Simulation summary

Compound, Symmetry, System, observed, Functional, Result
cuprous oxide (Cu2O), "Pn-3m, cubic", "(001)-plane biaxial strain: -1.5%, cell clamped out of plane", unstrained Cu2O (Pn-3m): electron mass = 0.96 m_e, WC, electron effective mass m* 0.95 m_e
cubic Laves phase LaMg2, -, -, -, GGA-PBEsol, electron-phonon coupling constant λ 0.711; electron mean free path (EMFP) at room temperature 2.729 nm
vacancy-ordered double perovskite cesium hexachloroplatinate, -, -, "a = 10.19 Å (powder), density = 4.197 g/cm³", r²SCAN, a-axis lattice constant 10.31 Å; mass density 4.076 g/cc; nearest-neighbor distance averaged over all atoms 2.632 Å
Pb2Si, "Fm-3m, cubic", -, -, GGA-PBEsol, mass density 8.616 g/cc; nearest-neighbor distance averaged over all atoms 3.025 Å; a-axis lattice constant 6.987 Å; mean distance between the lead site and the 4 closest atoms 3.025 Å
MgZnO2, P-6m2, +1% biaxial strain in the (0001) plane, -, GGA-PBEsol, a-axis lattice constant 3.510 Å; unit-cell parameter c 4.244 Å; mass density 4.463 g/cc; nearest-neighbor distance averaged over all atoms 2.026 Å; minimum first-shell distance around O 2.026 Å; first-shell O bond distance (max.) 2.122 Å
rutile germanium dioxide, "P4_2/mnm, tetragonal", +1% isotropic strain within the (001) plane, -, PBEsol on HSE06 bands with spin–orbit coupling, "300 K electron mobility averaged over x, y and z 369.9 cm²/(V s); mean μe in the strained plane at room temperature 325.6 cm²/(V s); cross-plane electron mobility (normal to the strained plane, 300 K) 458.6 cm²/(V s)"
TaSiB2, "R-3m, rhombohedral", -, -, r²SCAN, density of states within about 0.2 eV of the Fermi energy 0.464 states/eV per atom; average Fermi velocity 6.017 10⁵ m/s; direction-averaged Drude plasma frequency 6.859 eV; basal-plane Drude plasma energy ħω_p 6.568 eV; Drude ħω_p (c-axis component) 7.408 eV; mean ρ0 × λ over crystal directions 7.391 10⁻¹⁶ Ω m²
B1 strontium sulfide, -, "ε = +3.6% along [111], all other strain components zero", unstrained SrS (Fm-3m): band gap = 4.1 eV, GW (G0W0 from PBE), calculated bandgap energy 3.92 eV
NaYSe2, "R-3m, rhombohedral", "(0001)-plane biaxial strain: -2.4%, cell clamped out of plane", -, HSE06@PBE, calculated bandgap energy 2.53 eV
AlSb, F-43m, +3% uniaxial strain along [001], unstrained AlSb (F-43m): volume = 28.86 Å³/atom (diffraction), PET-OMat-S (machine-learned potential), volume per atom 30.6 Å³ per atom
RhCu, P3m1, on the lattice of AlCu, -, LDA, calculated bandgap energy 0.00 eV
antifluorite sodium sulfide, "Fm-3m, cubic", -, -, PBE0@PBE, calculated lowest direct bandgap 4.204 eV